First-principles data

Compound & Space group & System & observed & Functional & Remark & Average volume per atom [Å³ per atom] \\
\hline
rutile TiO2 & P42/mnm & - & volume 10.39 Å³/atom (diffraction) & PBE & - & 11 \\
SnSi$_3$ & No. 42 & uniaxially strained by +1% along [001] & - & GFN1-xTB (tight binding) & - & 26 \\
Ga2Te5 & I4/m & - & - & PET-OMat-S (machine-learned potential) & - & 34 \\
alpha-LiAlO2 & R-3m & -1.2% biaxial strain in the (0001) plane & unstrained LiAlO2 (P41212): volume 10.52 Å³/atom (diffraction) & PBE & - & 8 \\
cubic BaZrO3 & Pm-3m & - & volume 14.73 Å³/atom (diffraction) & PW91 & - & 15 \\
Al$_2$GaAs$_2$Sb & No. 44 & - & - & PBEsol & - & 25 \\
FeSi-type RuSi & P213 & - & - & SevenNet-0 (machine-learned potential) & - & 13 \\
ZrSiGeO6 & P2 & - & - & LDA & - & 18 \\
SnMgPb$_4$Te$_6$ & No. 164 & - & - & PBE & - & 34 \\
WTa & No. 67 & - & - & PET-OMAD-S (machine-learned potential) & - & 17 \\
wurtzite InP & P63mc & - & InP (F-43m): volume 25.27 Å³/atom (diffraction) & LDA & - & 25 \\
CaF2-type nickel disilicide & - & - & volume 13.17 Å³/atom (diffraction) & PBEsol & - & 13 \\
PbZnSeTe & R3m & - & - & PBEsol & - & 32 \\
TiGeO4 & Cmmm & - & - & PBE & - & 10 \\
MgZnAl4O8 & Cm & -1.5% biaxial strain in the (001) plane & - & rigid-ion Morse (force field) & - & 10 \\
GdGaAl2O6 & Cm & - & - & MACE-MPA-0 (machine-learned potential) & - & 12 \\
CaSrTi2O6 & Pmm2 & -0.5% biaxial strain in the (001) plane & - & PBE & - & 12 \\
Co$_9$Mg$_5$P$_7$ & No. 174 & - & - & PBE & doubtful: the cell isn't fully relaxed & 13 \\
tetragonal barium titanate & - & -2.4% (001) biaxial strain & unstrained BaTiO3 (P4mm): volume 12.85 Å³/atom (diffraction) & PET-MAD-S 1.6 (machine-learned potential) & - & 13 \\
W$_3$Ta$_5$C$_8$ & No. 166 & - & - & r²SCAN & - & 11 \\
Sn2NbTiO6 & I4mm & +1.5% biaxial strain in the (001) plane & - & PET-MAD-S 1.6 (machine-learned potential) & - & 13 \\
SnGe$_2$SiO$_8$ & No. 143 & under an applied pressure of 15 GPa & - & MACE-MPA-0 (machine-learned potential) & - & 15 \\
MoWCa$_2$O$_8$ & No. 5 & uniaxially strained by -2.4% along [010] & - & PET-MAD-S 1.6+D3(BJ) (machine-learned potential) & - & 13 \\
FeB-type TiSi & Pnma & -3% uniaxial strain along [100] & - & MACE-MPA-0 (machine-learned potential) & - & 15 \\